SrBi2O6 in P-31m, (11-20) surface, 11.1 Å film by HSE06 → calculated band gap 2.4 eV [expt.: bulk SrBi2O6 (PbSb2O6 type, P-31m): band gap 1.93 eV]
In2Al5AsSb4P2 in Cm by PBEsol → calculated band gap 0.5 eV
In2Ga3As5 in I-4m2, (100) surface, 4.1 Å film by PBE → calculated band gap 1.3 eV [expt.: Ga0.6In0.4As (alloy, F-43m): band gap 0.9 eV (polycrystal, direct, n-type, extrapolated to 0 K, optical absorption)]
WP in P63mc, (10-10) surface, 5.2 Å film by PBEsol → calculated band gap 0.0 eV [expt.: bulk WP (Pnma): band gap 0 eV (a metal, no gap)]
Nb2CS2 in R-3m by optB88-vdW → calculated band gap 0.0 eV [expt.: Nb2CS2 (MXene): band gap 0 eV (a metal, no gap)]
NbSe2 in P63/mmc, sheet, 1 layer by rVV10 → calculated band gap 0.0 eV [expt.: bulk NbSe2 (P63/mmc): band gap 0 eV (a metal, no gap)]
rhombohedral MoSTe in R3m, nanosheet, number of layers: 2 by HSE06@PBE → calculated band gap 0.6 eV
orthorhombic CdO2S2Zn3 in Amm2 by PBE+U → calculated band gap 1.4 eV